DFT results

K2TaNbO6 (space group Imm2) by PBEsol (remark: without LO-TO splitting) -> highest optical phonon frequency at Γ 901 cm^-1
rock-salt CdS, -0.5% uniaxial strain along [111] by r2SCAN -> lattice parameter along the a axis 5.456 Å, density 5.908 g/cm3, avg. NN distance r_NN 2.728 Å, shortest S–neighbor distance in the first coordination shell 2.728 Å, longest S–neighbour distance in the first coordination sphere 2.728 Å, mean strain normal to the load axis 0.154 %; vs measured: unstrained CdS (Fm-3m): a = 5.464 Å (powder); unstrained CdS (phase not stated): density 4.82 g/cm³ (single crystal, hexagonal, class 6mm)
CoNiCuSn2 (space group P3m1), on the lattice of CoNiCuAl2 by OFR2 -> calculated band-gap energy 0.0 eV
As1 Ga1 (space group #194) by PET-OMAD-S (machine-learned potential) -> formation enthalpy 0.0 eV atom⁻¹; vs measured: As1 Ga1 (F-43m): formation enthalpy -71 kJ/mol (298 K, thermochemical tables)